[DFT-LDA] AlB₇P₈ (Imm2): reciprocal of the direction-averaged inverse hole effective mass = 0.740 m₀
[DFT-LDA] B1 YBi: atomic volume = 29.5 Å^3/atom
[r²SCAN+SOC] B2 NbRu (Pm3̄m) (remark: doubtful: the cell is unstable against strain in DFT): single-crystal elastic constant C11 = 133.6 GPa, single-crystal elastic constant C12 = 305.3 GPa, single-crystal elastic constant C44 = 71.84 GPa
[DFT (PBE)] BaSiN2 (Cmce): atomic volume = 15.7 Å^3/atom [experiment: volume 15.09 Å³/atom (150 K, diffraction)]
[PET-MAD-S 1.6 (machine-learned potential)] PbPdCo₂O₄ (P2/m): Voigt–Reuss–Hill shear modulus = 70.68 GPa, VRH-averaged elastic modulus E = 187.7 GPa
[DFT (PBE)] SmNiB₂ (P4₁) (remark: 4f levels left out): calculated band gap on the k-point mesh, which may exceed the true gap (0 if below 0.1 eV) = 0.00 eV
[optB88-vdW] beta-GaS (P63/mmc), started as P63/mmc: atomic volume = 22.3 Å^3/atom [experiment: volume 21.57 Å³/atom (diffraction)]
[DFT (PBE)] HfFeSe (F-43m), +2.4% uniaxial strain along [111]: atomic volume = 16.5 Å^3/atom
[DFT (PBEsol)] GeSnO2 (P4mm): Voigt–Reuss–Hill shear modulus = 28.28 GPa, VRH-averaged elastic modulus E = 71.12 GPa, single-crystal elastic constant C11 = 112.4 GPa, single-crystal elastic constant C12 = 103.3 GPa, single-crystal elastic constant C13 = 13.08 GPa
[optB86b-vdW] CrOBr, atomically thin sheet, -1.5% biaxial strain in its plane: net magnetic moment μ = 1.00 Bohr magnetons per atom
[DFT (PBEsol)] TaGe (F-43m), at 4 GPa: mean density of states in a window of roughly ±0.2 eV centred on EF = 0.780 states/eV per atom, mean carrier speed at the Fermi energy = 4.003 10⁵ m/s
[MACE-MPA-0 (machine-learned potential)] K₃Ta₂NbSe₉ (P4/mmm) (remark: without LO-TO splitting): highest-frequency Γ mode without LO–TO splitting = 188 cm⁻¹